Calculated properties

Within DFT-LDA, InB<sub>2</sub>N<sub>2</sub>Sb (space group P3m1) is found to have an atomic volume of 13.8 Å³/atom.
NpNi<sub>2</sub>Ge<sub>2</sub> (space group I4/mmm) was studied in MACE-MPA-0 (machine-learned potential) (remark: not the ground state), where its atomic volume equals 16.2 Å³/atom.
When unstrained PbBi2S4 (Pnma) is measured, the volume is 24.86 Å³/atom (diffraction). PbBi<sub>2</sub>S<sub>4</sub> (space group R-3m) (-3% biaxial strain in the (0001) plane) was studied in r²SCAN+rVV10, where its atomic volume equals 25.4 Å³/atom.
Within DFT (PBEsol), Ge6Si5C5 (space group Cm) (at 6 GPa) is found to have an atomic volume of 13.8 Å³/atom.
Within r²SCAN+D3(BJ), C<sub>4</sub>H<sub>4</sub>As<sub>8</sub> (space group P2<sub>1</sub>/c) (at 6 GPa) is found to have an atomic volume of 14.4 Å³/atom.
XeF<sub>2</sub> (space group I4/mmm) was studied in DFT-LDA, where its atomic volume equals 18.4 Å³/atom.
Within DFT (PBEsol), NiAgCu12Ge2 (space group Imm2) is found to have an atomic volume of 12.0 Å³/atom.
Within r²SCAN+SOC, Ca<sub>2</sub>LaPt<sub>2</sub>PdGa<sub>3</sub> (space group Amm2) (at 9 GPa) is found to have an atomic volume of 18.7 Å³/atom.